Simulation summary

With MACE-MPA-0 (machine-learned potential), we obtain for Pb2InNbO6 in P4/mmm a volume of 14.4 Å^3/atom.
With PET-OMat-S (machine-learned potential), we obtain for RuRhCo in Imm2 (remark: without LO-TO splitting) a maximum zone-center phonon frequency (no LO-TO splitting) of 226 1/cm.
With GGA-PBEsol, we obtain for Li2CoSe2 in P-4m2 (remark: not the ground state) a DOS within ~0.2 eV of E_F of 0.550 states/eV per atom, a spin polarisation near the Fermi level of -24.33 % and a highest spin moment of any atom of 2.038 Bohr magnetons.
Calculations on Cr3ZnInO8 in P63mc with PBE+U yield a volume of 11.5 Å^3/atom.
With MACE-MPA-0 (machine-learned potential), we obtain for SrCdRuO4 in I4mm a volume of 13.6 Å^3/atom.
Calculations on Al2NP in P3m1 with PET-OMAD-S (machine-learned potential) yield a bulk elastic modulus of 109 GPa.
With WC, we obtain for MgHfSi in P63/mmc a DOS within ~0.2 eV of E_F of 0.766 states/eV per atom.
With MACE-MPA-0 (machine-learned potential), we obtain for Zn2PbAs in Pm (remark: doubtful) a Hill-averaged shear modulus G_H of 5.78 GPa, a modulus of elasticity (Hill average) of 16.68 GPa, an isotropic Poisson ratio (VRH) of 0.442, a longitudinal sound velocity v_l (polycrystalline) of 2.661 km/s, a polycrystalline shear wave velocity of 0.861 km/s and a Θ_D (elastic) of 104.2 K.
With PET-MAD-S 1.6 (machine-learned potential), we obtain for Ti2NbN3 in I4/mmm (-1.2% (001) biaxial strain) a strain energy per atom of 5.937 meV atom⁻¹ and a mean biaxial stress (tension positive) of -8.204 GPa.
Calculations on CrFeB2 in I41md (-1% uniaxial deformation along [110]) with GGA-PBE yield a volume of 8.2 Å^3/atom.
With PET-OMat-S (machine-learned potential), we obtain for ordered Hf0.25Zr0.75O2 in Pmm2 (+1% (010) biaxial strain) a lowest zone-center optical phonon frequency (negative if imaginary) of 30.38 1/cm.
With SevenNet-l3i5 (machine-learned potential), we obtain for Fe5Co3 in Im-3m a volume of 10.8 Å^3/atom.
Calculations on LaPt2GeGa in Pmm2 with PET-MAD-S 1.6 (machine-learned potential) yield a bulk elastic modulus of 111 GPa.
With PET-OMAD-S (machine-learned potential), we obtain for Mg6S3SeTe2 in P3m1 an E_form of -1.15 eV atom⁻¹.
With PET-OMat-S (machine-learned potential), we obtain for SnWO5 in Pm a lowest zone-center optical phonon frequency (negative if imaginary) of 50.47 1/cm.
With GFN1-xTB (tight binding), we obtain for GeTi3O8 in P312 (-3% uniaxial strain along [0001]) (remark: without LO-TO splitting) a maximum zone-center phonon frequency (no LO-TO splitting) of 928 1/cm.
With PBE+U, we obtain for MgTi2CrO6 in P1 a calculated band gap on the k-point mesh, which may exceed the true gap (0 if below 0.1 eV) of 1.04 eV.
With GGA-PBEsol, we obtain for GeZr2O6 in C2 (remark: doubtful) a reciprocal of the direction-averaged inverse hole effective mass of 3.572 m₀.
With HSE06@PBE, we obtain for Ge8SSe4Te3 in Pm (+4.5% uniaxial deformation along [010]) a calculated VBM–CBM gap of 0.88 eV.
Calculations on TiO2 in P3121 (-0.5% uniaxial deformation along [0001]) with WC yield an electron band mass of 1.16 m₀. Experimentally, unstrained TiO2 (anatase, I41/amd) has an electron mass of 1 m_e (single crystal).
Calculations on Mn2BiCl in P-6m2 with HSE yield a net magnetization of 0.00 μ_B/atom.
With PET-OMat-S (machine-learned potential), we obtain for Y2CH2 in I-4m2 a volume of 21.7 Å^3/atom.
With GGA-PBEsol, we obtain for CsCl-type RuSi (-1.5% (110) biaxial strain) a volume of 12.1 Å^3/atom.
With GGA-PBEsol, we obtain for HfTa2C3 in Immm (+2.25% biaxial strain in the (001) plane, other dimensions held) an average nearest-neighbour interatomic distance of 2.265 angstrom, a shortest Ta–X distance (X in the first shell) of 2.259 angstrom and a maximum distance from Ta to its first-shell neighbors of 2.295 angstrom.
Calculations on NiZnV2O7 in C2 with PBE+U yield an E_form of -2.07 eV atom⁻¹.
With GGA-PBE, we obtain for Heusler LiAg2In in Fm-3m a lowest zone-center optical phonon frequency (negative if imaginary) of 87.76 1/cm.
Calculations on TaW6Mo in P2/m (+2% (001) biaxial strain) with EAM (force field) yield a volume of 16.5 Å^3/atom.
Calculations on Li2GeS3 in Cmc21 with MACE-MPA-0+D3(BJ) (machine-learned potential) yield an E_form of -1.00 eV atom⁻¹.
With revPBE, we obtain for ordered Mg0.75Zn0.25O in Cmmm (remark: doubtful: it includes the strain energy of another functional's geometry) an E_form of -2.17 eV atom⁻¹.
With PET-OMAD-S (machine-learned potential), we obtain for MgCu2-type CaAl2 a volume of 20.9 Å^3/atom. Measurements on it find a volume of 21.49 Å³/atom (diffraction).
Calculations on Sr2RuNbO6 in C2/m with r²SCAN yield a net magnetization of 0.10 μ_B/atom.
Calculations on zinc blende AlAs in F-43m (-2% (001) biaxial strain) with GFN1-xTB (tight binding) yield a lowest zone-center optical phonon frequency (negative if imaginary) of 346.5 1/cm.